| compound | symmetry | system | functional | result | experiment |
|---|---|---|---|---|---|
| Cs2O2(013) surface | Immm | - | DFT (r2SCAN) | surface energy γ 0.18 J/m2 | - |
| Ti3NbC4 | Cmmm | - | DFT (r2SCAN) | elastic shear modulus 208 GPa; elastic modulus 499 GPa | Ti0.75Nb0.25C (alloy, Fm-3m): Young's modulus = 497 GPa (nanoindentation) |
| orthorhombic Mn2B(011) surface | - | - | DFT (r2SCAN) | surface energy γ 2.38 J/m2 | - |
| chalcopyrite MgSiAs2(116) surface | I-42d | - | DFT (r2SCAN) | surface energy γ 0.86 J/m2 | - |
| Mn3WO6 | R-3 | transition: either | HSE06 fit to orders | Curie-Weiss temperature from HSE06 energy mapping -113 K | - |
| WTaB2 | Amm2 | - | the RPA on the bulk modulus (on r²SCAN's orbitals) | random phase approximation (RPA) bulk modulus B 327 GPa | Ta0.5W0.5B (alloy, Cmcm): bulk modulus = 337 GPa (radial X-ray diffraction in a diamond-anvil cell) |
| CrRb2Se3 | Cmcm | - | DFT (r2SCAN) | ΔHf -1.04 eV per atom | - |
| CoRh2Se4 | C2/m | - | DFT (r2SCAN) | maximum on-site magnetic moment 2.19 μ_B; magnetization 0.00 T; absolute spin polarisation at the Fermi level 0.00 %; energy gain of the FM state over the most stable alternative spin configuration -83.8 meV per magnetic atom | - |
| CdZnSe2 | P-4m2 | - | r²SCAN+rVV10 | density 5.52 g/cm3; energy above the lowest-energy combination of other phases 14 meV/atom; cohesive energy (E_coh) 2.87 eV per atom | - |
| cubic perovskite CoSrO3 | - | - | DFT (r2SCAN) | maximum on-site magnetic moment 2.28 μ_B; magnetization 0.64 T; absolute spin polarisation at the Fermi level 62 %; energy gain of the FM state over the most stable alternative spin configuration 35 meV per magnetic atom | ordered moment = 2.5 μB (cubic perovskite, single crystal, for Co, high-pressure synthesis), saturation moment per atom = 0.5 μB (cubic perovskite) |
| SnIn2ZnO6 | R3 | - | r²SCAN+rVV10 | ΔHf -1.84 eV per atom | - |
| NiFeS4 | P21/c | double counting: following, bands: r2scan, kelvin: 600 | r²SCAN+DMFT at 600 K | share of the density of states projected onto magnetic ions at the poorer gap edge in dynamical mean-field theory (0 if there is no gap or a wide band sets it) 0.00 % | - |